We ran DFT (r2SCAN) on AlOs [Pm-3m] and found that its atomic volume is 13.5 Å³ per atom.
When ZrTaN2 [P63/mmc] is calculated with DFT (PBE), the atomic volume is 11.3 Å³ per atom.
When Cs2F6Th [Imm2] is calculated with hybrid DFT (HSE06), the atomic volume is 24.5 Å³ per atom.
When Al3GaN4 [P6_3mc] is calculated with DFT (r2SCAN), the atomic volume is 10.7 Å³ per atom.
When Ca6WMoO12 [R3] is calculated with DFT (r2SCAN), the atomic volume is 13.3 Å³ per atom.
When As4ReV4 [I4/m] is calculated with DFT (r2SCAN), the atomic volume is 15.6 Å³ per atom.
We ran r2SCAN+U on Ag2F5KNa2 [R3m] and found that its atomic volume is 14.2 Å³ per atom.
When Cl6IP [P-42_1m] is calculated with r2SCAN+rVV10, the atomic volume is 30.0 Å³ per atom.
We ran HSEsol on InMgPTe [Cc] and found that its atomic volume is 28.8 Å³ per atom.
When CaFeO3 [Pnma] is calculated with DFT (r2SCAN), the atomic volume is 10.5 Å³ per atom.
When Lu2Ni12P7 [P-6] is calculated with DFT (r2SCAN), the atomic volume is 12.0 Å³ per atom.
When Al3NO3 [Ima2] is calculated with DFT (r2SCAN), the atomic volume is 9.1 Å³ per atom.
We ran DFT (r2SCAN) on BaFIrSn [P4/nmm] and found that its atomic volume is 23.1 Å³ per atom.
When CaPd5 [P6/mmm] is calculated with DFT (PBE), the atomic volume is 18.4 Å³ per atom. Experiment gives it a volume of 16.15 Å³/atom (diffraction).
We ran HSE06+D3 on KS2Sb [Cc] and found that its atomic volume is 26.1 Å³ per atom.
We ran DFT (r2SCAN) on TlSrPbTaO6 [P21] and found that its atomic volume is 14.2 Å³ per atom.